Calculated properties

[HSE] KGa2PS6 (P1, triclinic): V/N = 24.2 Å3/atom
[HSE] spinel MgGa2O4 (Fd-3m, cubic): V/N = 10.3 Å3/atom
[r²SCAN] Zn2GeTe4 (I-42m, tetragonal): V/N = 31.0 Å3/atom
[r²SCAN+rVV10] In4Sb2Se9 (P21/m): V/N = 27.1 Å3/atom
[r²SCAN+rVV10] lead tin sulfide PbSnS2 (P2_1/m, monoclinic): V/N = 25.3 Å3/atom
[r²SCAN] TaRh (Pmma): V/N = 15.6 Å3/atom
[HSE] Na7Sr8Mn8CuH48 (Imm2): V/N = 11.3 Å3/atom
[r²SCAN+rVV10] K3SbS4 (Cmc2_1, orthorhombic): V/N = 28.4 Å3/atom; vs measured: volume = 29.12 Å³/atom (diffraction)
[r²SCAN+rVV10] potassium holmium telluride KHoTe2 (R-3m, rhombohedral): V/N = 34.7 Å3/atom
[r²SCANh] barium nickel oxide Ba3NiO4 (R-3, rhombohedral): V/N = 18.4 Å3/atom
[r²SCAN+D4] Te2SO7 (Pmn2_1, orthorhombic): V/N = 14.4 Å3/atom; vs measured: volume = 14.33 Å³/atom (diffraction)
[r²SCAN] B2 NiAl (Pm-3m): V/N = 11.7 Å3/atom; vs measured: volume = 11.96 Å³/atom (diffraction)
[r²SCAN+rVV10] MgCuAl3 (Pnma): V/N = 16.7 Å3/atom
[r²SCAN+rVV10] Y2SbSe (Pmmn, orthorhombic): V/N = 26.6 Å3/atom
[r²SCAN+rVV10] TlNb6Se8 (P-3): V/N = 20.5 Å3/atom
[r²SCAN] petedunnite (CaZnSi2O6): V/N = 11.1 Å3/atom; vs measured: volume = 11.18 Å³/atom (diffraction)
[r²SCAN] lithium calcium oxide LiCa26O27 (Fm-3m, cubic): V/N = 13.7 Å3/atom
[r²SCAN+rVV10] yttrium indium telluride YInTe2 (R-3m, rhombohedral): V/N = 33.2 Å3/atom
[r²SCAN] Pd-Cu compound PdCu3 (R-3m, rhombohedral): V/N = 12.5 Å3/atom; vs measured: PdCu3 (P4/mmm): volume = 12.50 Å³/atom (diffraction)
[r²SCANh] titanium niobium molybdenum oxide Ti6Nb17MoO36 (P1, triclinic): V/N = 12.9 Å3/atom
[HSE] MgZn4Te5 (I-4): V/N = 29.9 Å3/atom
[vdW-DF-cx] bismuth magnesium telluride Bi2MgTe4 (R-3m, rhombohedral): V/N = 31.8 Å3/atom
[r²SCAN] KPd3O4 (Pm-3n): V/N = 12.1 Å3/atom
[r²SCAN+rVV10] lithium vanadium selenide LiV6Se8 (P1, triclinic): V/N = 20.1 Å3/atom